- Al3P2As in P3m1, (11-20) slab, 7.8 Å slab: DFT (LDA) (remark: doubtful: it includes the strain energy of another functional's geometry) surface energy 1.0 J m-2
- CuGaSSe in I212121, neutral V_Se center, pure-element reservoirs, 32-atom supercell: DFT-PBE E_form 2.3 eV
- monoclinic cobalt diantimonide in P21/c, (001) slab, 8.6 Å slab: DFT (LDA) (remark: doubtful) surface energy 1.1 J m-2
- WRuO4 in Cmmm: DFT-PBEsol softest optical mode frequency at q = 0 (negative if unstable) 129.3 cm-1
- 2H-SnS2 in P-3m1, sheet, 2 layers: HSE06@PBE ionisation energy 7.3 eV; vs experiment: SnS2 (P-3m1): ionisation energy 6.54 eV
- MnFe2Co in P4mm: DFT-PBEsol cell parameter a 2.787 Å, lattice parameter c 5.605 Å
- rhodium (Rh), slab model of the (0001) surface, slab thickness of about 11 Å: DFT-PBEsol DOS within ~0.2 eV of EF 1.652 states/eV per atom
- cobalt (Co), slab model of the (0001) surface, slab thickness of about 14 Å: LDA (VWN) DOS within ~0.2 eV of EF 0.933 states/eV per atom, spin polarization near the Fermi level -64.61 %, largest local magnetic moment (spin contribution) 1.736 μB
- TaNbAs2 in Imm2, (010) slab, 3.4 Å slab: PET-MAD-S 1.6 (machine-learned potential) surface energy 1.8 J m-2
- NaNbO3 in R3c, (11-20) surface, 8.1 Å film: DFT-PBE calculated band gap 2.9 eV; vs experiment: bulk NaNbO3 (Pbcm): band gap 3.78 eV (295 K, spectroscopic ellipsometry)
- zinc blende gallium nitride: SevenNet-0 (machine-learned potential) volume 12 Å³/atom; vs experiment: GaN (P63mc): volume 11.52 Å³/atom (diffraction)
- NaBaP in P-62m, (10-10) slab, 6.8 Å slab: PW91 calculated minimum direct band gap 0.643 eV